Calculated properties

With r²SCAN, we obtain for HfZrGe2O8 (C2/m) an average volume per atom of 11.3 Å^3/atom. With PBEsol, we obtain for rock-salt LaN (Fm-3m) an average volume per atom of 18.1 Å^3/atom. Experiment gives it a volume of 18.50 Å³/atom (diffraction). Calculations on TaSiC2 (P63mc) with PBEsol yield an average volume per atom of 12.2 Å^3/atom. With PBE+D3(BJ), we obtain for Mo4S7Se (Cm) an average volume per atom of 17.6 Å^3/atom. With PBE, we obtain for Y3TlZnP4 (P-43m) (under uniaxial strain of +0.8% in the [111] direction) an average volume per atom of 30.3 Å^3/atom. With LDA, we obtain for Y2Sc3N5 (R-3m) an average volume per atom of 12.1 Å^3/atom. Calculations on thallium tetrafluoroaluminate (P4/mmm) (under uniaxial strain of +1.5% in the [001] direction) with RPBE yield an average volume per atom of 15.7 Å^3/atom. As measured, unstrained TlAlF4 (P4/mmm) has a volume of 14.23 Å³/atom (diffraction). Calculations on W3MoSe4Te4 (Pmm2) (+1% uniaxial strain along [001]) with PET-MAD-S 1.6+D3(BJ) (machine-learned potential) yield an average volume per atom of 23.5 Å^3/atom. Calculations on CoAgCuPd (P3m1) ((0001) plane strained biaxially by +1.6%) with PBEsol yield an average volume per atom of 15.1 Å^3/atom. Calculations on Ti6GaPb (P-6m2) (pressurized to 2 GPa) with PBE yield an average volume per atom of 17.2 Å^3/atom. Calculations on SnSi11 (C222) (-0.8% biaxial strain in the (001) plane) with SevenNet-0 (machine-learned potential) yield an average volume per atom of 16.3 Å^3/atom. With PBE+D3(BJ), we obtain for ZrSSe (P3m1) (under uniaxial strain of +2.4% in the [11-20] direction) an average volume per atom of 23.4 Å^3/atom. With MACE-MPA-0 (machine-learned potential), we obtain for RuNi3Ge2Si2 (Pm) an average volume per atom of 13.3 Å^3/atom. With r²SCAN, we obtain for TaNb2P3 (Fdd2) an average volume per atom of 15.9 Å^3/atom. With PBE, we obtain for nickel monosilicide (P63/mmc) (hexagonal wurtzite as starting point) an average volume per atom of 15.5 Å^3/atom. In the lab, NiSi (Pnma) shows a volume of 12.09 Å³/atom (diffraction). Calculations on YMn2O4 (R-3m) with SevenNet-l3i5 (machine-learned potential) yield an average volume per atom of 13.2 Å^3/atom. With PBEsol, we obtain for AlBN2 (P3m1) ((0001) plane strained biaxially by +4.5%) an average volume per atom of 8.8 Å^3/atom. Calculations on PbSiGe2 (P-4m2) with PBE yield an average volume per atom of 27.3 Å^3/atom. Calculations on InGa2AlO6 (Cm) with PBE yield an average volume per atom of 11.7 Å^3/atom. Calculations on Ta3Nb2C5 (Cm) (under uniaxial strain of +0.5% in the [001] direction) with PBEsol yield an average volume per atom of 11.4 Å^3/atom. With LDA, we obtain for SnGeO2 (Cmc21) an average volume per atom of 15.2 Å^3/atom. With PBEsol, we obtain for Ti2PtNiSi2 (Pmn21) (-0.75% biaxial strain in the (010) plane) an average volume per atom of 13.6 Å^3/atom. With PBEsol, we obtain for Sr2SeSO2 (Cc) (+2% biaxial strain in the (001) plane) an average volume per atom of 21.4 Å^3/atom. Calculations on SRO327 (I4/mmm) ((100) plane strained biaxially by -2.25%) with PET-OMat-S (machine-learned potential) yield an average volume per atom of 13.1 Å^3/atom. Measurements on unstrained Sr3Ru2O7 (I4/mmm) find a volume of 12.96 Å³/atom (diffraction).